formula, space group, system, theory, remark, result, lab value
SnGe2SiO8, Pmmm, -, MACE-MPA-0+D3(BJ) (machine-learned potential), -, formation energy -2.07 eV/atom, -
rutile SnO2, P42/mnm, +0.5% biaxial strain in the (001) plane, PBE, -, computed band gap 0.59 eV, "unstrained SnO2 (P42/mnm): optical gap = 3.63 eV (powder, diffuse reflectance)"
WSeTe, Pm, -, PBE+D3(BJ), -, formation energy -0.24 eV/atom, -
GaInPSb, R3m, -1.6% uniaxial strain along [0001], PBEsol, -, lowest optical phonon at the zone centre (negative if imaginary) 43.52 cm⁻¹, -
Ge2SbGaTe5, P3m1, "ordering with P3m1 symmetry, 30% of pairs unlike", rev-vdW-DF2, -, density of states within about 0.4 eV of the Fermi level 0.357 states/eV per atom; energy relative to the P3m1 order with 20% unlike pairs 1.027 meV/atom, -
HfZrTiN3, P-3m1, P-3m1 order with 0% unlike pairs, PBEsol, -, formation energy -1.94 eV/atom, -
CrTeMo2O12, I4mm, -, PBE, -, formation energy -1.45 eV/atom, -
2H-CuInO2, P63/mmc, -, PBEsol, doubtful, static dielectric constant 8.7, -
In3GaTe4, -, "sheet, -1.5% biaxial strain in its plane", PBE+D3(BJ), doubtful, electron affinity 4.00 eV, -
zinc tin nitride (ZnSnN2), P3m1, -, PET-MAD-S 1.6+D3(BJ) (machine-learned potential), -, volume 13.4 Å³/atom, -
InAl2YN4, P2/m, -, PET-MAD-S 1.6 (machine-learned potential), -, shear modulus (Hill average) 128.4 GPa; Young's modulus (Hill average) 319.1 GPa; Poisson's ratio (Hill average) 0.243; longitudinal speed of sound in a polycrystal 7.931 km/s; transverse speed of sound in a polycrystal 4.622 km/s; elastic Debye temperature 689.8 K, -
CdCu6Li, P4/mmm, -, PBE, -, computed band gap 0.00 eV, -
C54 titanium disilicide, -, uniaxial strain ε = +1% along [001], MS2, -, computed band gap 0.00 eV, "unstrained TiSi2 (Fddd): band gap = 0 eV (a metal, no gap)"
FeNi3, C2/m, +0.5% biaxial strain parallel to (001), PBE, -, magnetic moment 1.15 μB/atom, "unstrained Fe0.25Ni0.75 (Pm-3m): saturation moment per atom = 1.22 μB (single crystal, 300 K, atomically ordered, volume magnetization)"
rock-salt TiN, Fm-3m, -1.5% biaxial strain in the (001) plane, r2SCAN, -, volume 9.3 Å³/atom, unstrained TiN (Fm-3m): volume = 9.49 Å³/atom (diffraction)
WCoP, Pnma, "+3% (001) biaxial strain, out-of-plane dimension fixed", WC, -, computed band gap 0.00 eV, -
InGa3Te4, P3m1, "+3% biaxial strain in the (0001) plane, other dimensions held", PBE+D3(BJ), -, mean distance to the nearest neighbour 2.656 Å; shortest distance from Te to its first shell of neighbours 2.735 Å; longest distance from Te to its first shell of neighbours 2.842 Å, -
wurtzite aluminum antimonide, -, -, LDA, -, computed smallest direct gap 0.958 eV, AlSb (F-43m): smallest direct gap = 2.3 eV (300 K)
beta-Ga2O3, C2/m, +3% uniaxial strain along [100], PBEsol, -, volume 10.7 Å³/atom, "unstrained Ga2O3 (C2/m): volume = 10.44 Å³/atom (273 K, diffraction)"
Pb8C7Ge, P3m1, under 4 GPa, rev-vdW-DF2, -, density of states within about 0.4 eV of the Fermi level 0.200 states/eV per atom, -
AlBNP, P-6m2, -, LDA, -, volume 15.2 Å³/atom, -
rhombohedral antimony, -, +2.25% biaxial strain parallel to (0001), PBEsol, -, volume 30.4 Å³/atom, "unstrained Sb (R-3m): volume = 30.21 Å³/atom (299 K, diffraction)"
Au3CuSn4, P2/m, -3% uniaxial strain along [001], PET-OMat-S (machine-learned potential), -, "energy relative to the unstrained cell 3.567 meV/atom; uniaxial stress, positive in tension -1.863 GPa", -
TiO2, Pnma, -, PBE, -, longest distance from Ti to its first shell of neighbours 1.993 Å, -